Simulation summary

compound; symmetry; case; method; remark; result; observed
TaPd₉Ga₂; P4/mmm; -; r2SCAN+rVV10; -; DOS within ~0.4 eV of EF 0.433 states/eV per atom; -
La2Pd3AuP4; P-4m2; neutral Au-on-Pd antisite (4-fold site), 40-atom cell; GGA-PBEsol; -; DOS within ~0.4 eV of EF 0.339 states/eV per atom; -
Nb₁₄AlB₁₃; C2; -; r2SCAN+D3(BJ); -; DOS within ~0.4 eV of EF 0.238 states/eV per atom; -
Cu₂C₃S₃; P1̄; Zn_Cu defect (site 3 of 3), 1-in-8 replacement; HSE; doubtful: the average over energy may be far from the value at the Fermi level itself, and can even change the other way; DOS within ~0.4 eV of EF 0.110 states/eV per atom; -
Ge₃BiGaTe₆; Cm; -; rVV10; doubtful: the average over energy may be far from the value at the Fermi level itself, and can even change the other way; DOS within ~0.4 eV of EF 0.370 states/eV per atom; -
Nb₄W₃; C2/m; -; GGA-PBEsol; -; DOS within ~0.4 eV of EF 0.784 states/eV per atom; -
Sc₂Ti₂Ni₇Pd₅; I4̄2m; -; LDA; -; DOS within ~0.4 eV of EF 0.778 states/eV per atom; -
CV₂; P3̄m1; Sn_V defect, 16.7% Sn substitution; GGA-PBEsol; doubtful: the average over energy may be far from the value at the Fermi level itself, and can even change the other way; DOS within ~0.4 eV of EF 0.577 states/eV per atom; -
SrInBi₂; P4/mmm; neutral V_Bi defect, periodic cell with 32 atoms; r²SCAN; -; DOS within ~0.4 eV of EF 0.451 states/eV per atom; -
Sr2IrNi; R3m; -; BEEF-vdW; -; DOS within ~0.4 eV of EF 1.201 states/eV per atom; -
Y₅ScGa₂O₂; Amm2; -; r²SCAN; -; "DOS within ~0.4 eV of EF 0.664 states/eV per atom; G_VRH 53.22 GPa; Hill-averaged Young's modulus 132.2 GPa; mixing enthalpy with respect to Cmcm Y₃GaO and Cmcm Sc₃GaO 8.938 meV atom⁻¹; polycrystalline Poisson's ratio ν (Hill average) 0.242; longitudinal sound velocity vl (polycrystalline) 5.395 km s⁻¹"; -
Fe5Ge3; P63/mcm; Ni substituting for Fe (8-fold site), 1 in 20; HSE; -; "DOS within ~0.4 eV of EF 0.343 states/eV per atom; near-EF spin polarization -23.41 %; total spin moment ms of the cell 54.24 μ_B; maximum local spin moment 3.170 μ_B"; -
Ru₂NiAg; Cmmm; In_Ag defect, 1-in-9 replacement; r2SCAN+rVV10; -; DOS within ~0.4 eV of EF 1.337 states/eV per atom; -
BaPd4B; Pnma; neutral B vacancy, 24-atom cell; HSE; -; DOS within ~0.4 eV of EF 0.215 states/eV per atom; -
NbPtPd4; Cmmm; -; LDA (VWN); -; DOS within ~0.4 eV of EF 0.715 states/eV per atom; -
PtNi2Si3; R3m; neutral Si-on-Pt antisite, 24-atom cell; LAK; -; DOS within ~0.4 eV of EF 0.345 states/eV per atom; -
CrAl₇; Fm3̄m; neutral Nᵢ defect, periodic cell with 32 atoms; GGA-PBEsol; -; "DOS within ~0.4 eV of EF 0.482 states/eV per atom; near-EF spin polarization -1.41 %; maximum local spin moment 2.553 μ_B"; -
SrZn3Sb3; R-3; -; HSE; doubtful; DOS within ~0.4 eV of EF 0.329 states/eV per atom; -
Ta7NbC8; P2/m; neutral Ta vacancy (site 3 of 5), 32-atom cell; r2SCAN+SOC; -; DOS within ~0.4 eV of EF 0.281 states/eV per atom; -
Mg6VFeO8; P4/mmm; neutral V-on-Mg antisite (site 3 of 3), 32-atom cell; LDA; -; "DOS within ~0.4 eV of EF 0.316 states/eV per atom; near-EF spin polarization -2.35 %; total spin moment ms of the cell 15.13 μ_B; maximum local spin moment 3.293 μ_B"; -
Hf₂Zn₂Ga; P4/mbm; -; AM05; -; DOS within ~0.4 eV of EF 0.457 states/eV per atom; -
Li₂UN₂; P3̄m1; P_N defect, 1-in-18 replacement; r²SCAN; -; "DOS within ~0.4 eV of EF 0.367 states/eV per atom; near-EF spin polarization 95.19 %; total spin moment ms of the cell 18 μ_B; maximum local spin moment 1.670 μ_B"; -
Y2TiNbGe2; P-4m2; neutral Y vacancy, 24-atom cell; r²SCAN; -; DOS within ~0.4 eV of EF 0.714 states/eV per atom; -
perovskite YRuO₃; -; -; GGA-PBEsol; -; "DOS within ~0.4 eV of EF 0.576 states/eV per atom; near-EF spin polarization -31.01 %; maximum local spin moment 0.586 μ_B"; ordered moment = 0.33 μB (for Ru, 1.7 K, neutron powder diffraction)